Calculated properties

Q: What does DD-RSH-CAM with spin-orbit coupling give for Bi4As4O11S (Pc)?
A: The calculated electronic band gap is 3.18 eV.

Q: What does r2SCAN meta-GGA give for Nb2CuAsS2 (R3m)?
A: The calculated electronic band gap is 0.00 eV.

Q: What does HSE06 hybrid DFT give for CsGeSbS4 (P21)?
A: The calculated electronic band gap is 2.78 eV.

Task: estimate the HSE06 hybrid DFT result for La3CI6 (P-1).
Answer: calculated electronic band gap 1.11 eV

Task: estimate the HSE06 hybrid DFT result for Pd2Se3 (Pmmn).
Answer: calculated electronic band gap 0.89 eV

Q: What does HSE06 hybrid DFT give for BF6P (P213)?
A: The calculated electronic band gap is 7.70 eV.

Task: estimate the HSE06 hybrid DFT result for TaAcO4 (Pca21).
Answer: calculated electronic band gap 4.98 eV

Task: estimate the r2SCAN meta-GGA result for PbSnSbO6 (P312).
Answer: calculated electronic band gap 0.00 eV

Task: estimate the r2SCAN meta-GGA result for Ti8Li5O16 (P-42m).
Answer: calculated electronic band gap 0.00 eV

Task: estimate the SCAN result for 3R-RhAgO2.
Answer: calculated electronic band gap 1.03 eV
As measured, it has a band gap of 1.7 eV (powder, diffuse reflectance).

Q: What does r2SCAN meta-GGA give for CdNb6Si (F4132)?
A: The calculated electronic band gap is 0.00 eV.

Task: estimate the HSE06 hybrid DFT result for HfAs2S2 (P-3m1).
Answer: calculated electronic band gap 0.31 eV

Q: What does HSE06 hybrid DFT give for Hg6Rb2S7 (P42nm)?
A: The calculated electronic band gap is 1.52 eV.
Experiment gives Hg6Rb2S7 (phase not stated) a band gap of 1.55 eV.

Q: What does HSE06 hybrid DFT give for RbNaSn2Sb2 (P3m1)?
A: The calculated electronic band gap is 0.49 eV.

Task: estimate the G0W0 with spin-orbit coupling result for AlCsO2 (C2/c).
Answer: calculated electronic band gap 6.90 eV

Q: What does HSE06 hybrid DFT give for Sn2Ca6NF (Fm-3m)?
A: The calculated electronic band gap is 0.61 eV.

Task: estimate the HSE06 hybrid DFT result for IrSc2Ba3O9 (Immm).
Answer: calculated electronic band gap 1.66 eV

Task: estimate the r2SCAN meta-GGA result for Rh3LaO6 (Cmcm).
Answer: calculated electronic band gap 1.84 eV

Task: estimate the HSE06 hybrid DFT result for CaCdF4 (I41/amd).
Answer: calculated electronic band gap 6.58 eV

Task: estimate the HSE06 hybrid DFT result for Bi2SnZnCs4Te2 (P-4m2).
Answer: calculated electronic band gap 0.00 eV

Q: What does HSE06 hybrid DFT give for InTaO2F2 (P4/mmm)?
A: The calculated electronic band gap is 3.11 eV.

Q: What does HSE06 hybrid DFT give for NaSiB3 (R-3m)?
A: The calculated electronic band gap is 3.40 eV.

Q: What does HSEsol give for BaPbHf2S6 (P21/m)?
A: The calculated electronic band gap is 1.75 eV.

Task: estimate the r2SCAN meta-GGA result for TaCoNiB2 (I-4m2).
Answer: calculated electronic band gap 0.00 eV

Q: What does HSE06 hybrid DFT give for WTa2TiTl2O11 (C2/c)?
A: The calculated electronic band gap is 2.21 eV.

Task: estimate the r2SCAN meta-GGA result for Ho2CsTe3 (P-3m1) (remark: 4f levels left out).
Answer: calculated electronic band gap 0.00 eV

Task: estimate the HSE06 hybrid DFT result for W2HgSe4 (P-3m1).
Answer: calculated electronic band gap 0.92 eV

Task: estimate the HSE06 hybrid DFT result for RbKGa2O4 (Pbca).
Answer: calculated electronic band gap 4.86 eV

Task: estimate the r2SCAN meta-GGA result for CuGeP2 (Pmc21).
Answer: calculated electronic band gap 0.00 eV

Q: What does r2SCAN meta-GGA give for NiGe3P4 (I-42m)?
A: The calculated electronic band gap is 0.00 eV.

Task: estimate the HSE06 hybrid DFT result for Mo4Nb3Sr3S14F3 (P1).
Answer: calculated electronic band gap 1.73 eV

Task: estimate the r2SCAN meta-GGA result for Al3B8 (Pmmm).
Answer: calculated electronic band gap 0.00 eV